TaNi2 (I4/mmm) (at 6 GPa) was studied in EAM (force field) (remark: doubtful: it relaxed to a cell whose proportions differ from the given one's by over 8%), where its volume equals 12 Å³/atom. Experimentally, TaNi2 (I4/mmm) at ambient pressure has a volume of 13.23 Å³/atom (diffraction).
BaHg2As2 (I4/mmm) (+1.2% uniaxial strain along [110]) was studied in LAK, where its density of states within about 0.2 eV of the Fermi level equals 0.314 states/eV per atom.
Within PBEsol, Hf3ZrO8 (I-42m) (on the lattice of Hf3TiO8) (remark: doubtful) is found to have a hole mass (harmonic mean over directions) of 1.188 m_e.
Rb₅Ag₃ intermetallic (P3m1, No. 156) was studied in PET-OMat-S (machine-learned potential), where its formation energy equals 0.1 eV/atom.
CdZnS2 (Ima2) was studied in MACE-MPA-0 (machine-learned potential), where its energy relative to the P-4m2 order equals 7.839 meV/atom.
A sheet of GeGa2Te4 was studied in PBE, where its mean distance to the nearest neighbour equals 2.809 Å, its height between the outermost atoms equals 10.15 Å, its lattice constant a equals 4.083 Å and its mean distance from the Ga site to its 6 nearest neighbours equals 2.905 Å.
TiSn3S6Se2 (Cm) was studied in PET-MAD-S 1.6+D3(BJ) (machine-learned potential), where its formation energy equals -0.8 eV/atom.
Within r2SCAN, Mn2Sb2Te5 (P-3m1) (spins alternating (10-11) planes) is found to have a magnetic moment of 0.0 μB/atom.